ordered Al₁.₅Ga₀.₅O₃ (space group Pc), uniaxially strained by -1% along [010] by r2SCAN meta-GGA → lowest ω_opt(Γ) (< 0 if imaginary) 173.5 cm^-1, mean high-frequency relative permittivity 3.427, static refractive index n(0) averaged over directions 1.851
C54 TiSi2 (space group Fddd), +0.8% biaxial strain in the (100) plane by r²SCAN+rVV10 → V/N 14.1 A^3/atom; vs lab value: unstrained TiSi2 (Fddd): volume = 14.14 Å³/atom (diffraction)
Au2SiSe3 (space group Imm2) by HSE06 hybrid DFT → enthalpy of formation -0.12 eV atom⁻¹
trigonal BaSi2 (space group P-3m1), -1.6% uniaxial strain along [11-20] by MACE-MPA-0 (machine-learned potential) → strain energy per atom 1.093 meV/atom, axial stress under uniaxial loading (tensile positive) -0.878 GPa
LiTa3O8 (space group C2/c) by rev-vdW-DF2 (remark: doubtful: it includes the strain energy of another functional's geometry) → enthalpy of formation -2.98 eV atom⁻¹
GaAlSSe2 (space group Cc), -4.5% biaxial strain in the (001) plane by HSE06 hybrid DFT (remark: without LO-TO splitting) → highest optical phonon frequency at Γ 502 cm^-1
Sc3Se2S (space group Cmcm) by DFT (PBEsol) → average DOS within approximately ±0.4 eV of the Fermi level 0.655 states/eV per atom, Hill-averaged shear modulus GH 55.95 GPa, modulus of elasticity (Hill average) 140.4 GPa, highest phonon frequency at q = 0 for the cell used in the calculation 294.1 cm^-1, formation energy referenced to the P63/mmc phases of ScS and ScSe 9.371 meV/atom, Poisson's ratio (Hill) 0.255
ordered Ba₀.₅Ca₀.₅F₂ (space group I4₁/amd) by DFT-LDA (remark: without LO-TO splitting) → highest optical phonon frequency at Γ 387 cm^-1
Al₂BAs₃ (space group I4̄m2), 4 GPa by PET-OMAD-S (machine-learned potential) → V/N 18.8 A^3/atom
CaFe3ZnAl (space group P2/m) by r2SCAN meta-GGA → average DOS within approximately ±0.2 eV of the Fermi level 0.643 states/eV per atom, spin polarisation of the electronic states near the Fermi level -28.82 %, maximum site-projected spin moment 2.810 Bohr magnetons
CsRbK₄Te₂H₂ (space group I4/mmm) by DFT (PBEsol) → me* 0.45 m₀
alpha-PbO2-type GeO2 (space group Pbcn) by r2SCAN meta-GGA → density 6.346 g/cc, avg. NN distance rNN 1.866 Å, cell length a 4.310 Å, lattice constant b 5.326 Å, c-axis length 4.771 Å, mean distance d_avg of the 6 nearest atoms from the Ge site 1.893 Å; vs lab value: GeO2 (amorphous): density = 3.604 g/cm³